Calculated properties

* zinc tin chloride ZnSnCl6 (P-3): HSE06 cell volume per atom 26 Å³/atom
* Co-Pd-Cu-Zn compound CoPdCu4Zn6 (I4/mmm): r2SCAN cell volume per atom 13 Å³/atom
* uranium gold antimonide UAuSb2 (P4/nmm): PET-OMat-S (machine-learned potential) (remark: not the ground state) cell volume per atom 24 Å³/atom
* KZnCoH6 (P312), at 15 GPa: PET-OMat-S (machine-learned potential) cell volume per atom 8 Å³/atom
* WMoP2Sb2 (Cm), +1.2% biaxial strain in the (001) plane: r2SCAN cell volume per atom 18 Å³/atom
* C4H10N2O4 (P212121), -0.5% biaxial strain in the (001) plane: HSE06+D3 cell volume per atom 8 Å³/atom; vs experiment: unstrained C4H10N2O4 (P212121): volume 8.11 Å³/atom (diffraction)
* MnLaSiN (P4/nmm), collinear AFM, moments changing sign from one (001) plane to the next: r2SCAN cell volume per atom 16 Å³/atom
* lead nickel bromide PbNi2Br6 (P-31m): optB88-vdW+U cell volume per atom 28 Å³/atom
* Ti-Ru-Ni-Al compound Ti4Ru2NiAl9 (P4mm): HSE06 cell volume per atom 15 Å³/atom
* Fe-Rh-Pt-Ni compound Fe2Rh3Pt2Ni (Pmm2): r2SCAN cell volume per atom 14 Å³/atom
* Na2HCl (P4/mmm): MS0 cell volume per atom 19 Å³/atom
* TiSi4C5 (R3m), ε_[1-100] = +2%, uniaxial: PBEsol cell volume per atom 11 Å³/atom
* ZrP2O6H2 (P-3m1), -0.8% equibiaxial strain in (0001): HSE06+D3 cell volume per atom 13 Å³/atom; vs experiment: unstrained ZrP2O6H2 (P-3m1): volume 12.89 Å³/atom (diffraction)
* W-Pt-Co compound WPt2Co (Cmcm), external pressure of 2 GPa: EAM (force field) cell volume per atom 15 Å³/atom
* Ga4In3N3As4 (R3m): PET-OMat-S (machine-learned potential) cell volume per atom 20 Å³/atom
* NiSrBaSbO6 (F-43m), -2% equibiaxial strain in (001): r2SCAN cell volume per atom 12 Å³/atom